Computed values

Ag2KPS4 in No. 121, biaxial ε∥ = +1%, (100) plane | PBEsol | volume 22 Å³ per atom [experiment: unstrained Ag2KPS4 (I-42m): volume 22.56 Å³/atom (diffraction)]
GeSb2Te4, 2D sheet, in-plane strain: +1.5%, biaxial | MS2 (remark: doubtful) | electron affinity 5.0 eV
Co2CaGe2 in No. 139 | LDA | density of states within about 0.2 eV of the Fermi level 0.437 states/eV per atom
ordered EuGa0.5Al1.5 in No. 166, -2.25% biaxial (0001) strain at constant perpendicular cell length | PBEsol | largest spin moment on one atom 6.518 μB | energy relative to the unstrained cell 11.45 meV/atom | mean in-plane stress, positive in tension -3.982 GPa
Hg2SeS in P-4m2 | rev-vdW-DF2 | shear modulus (Hill average) 11.14 GPa | Young's modulus (Hill average) 31.06 GPa | elastic constant C11 69.91 GPa | elastic constant C12 31.28 GPa | elastic constant C13 44.38 GPa | elastic constant C33 56.90 GPa
Al6GaSb7 in No. 119, biaxial ε∥ = +0.5%, (001) plane | PBE | mean electron mass 0.16 electron masses
MnCdS2 in No. 8 | LDA | volume 22 Å³ per atom
TiSi2O6 in No. 5 | PET-MAD-S 1.6+D3(BJ) (machine-learned potential) | volume 14 Å³ per atom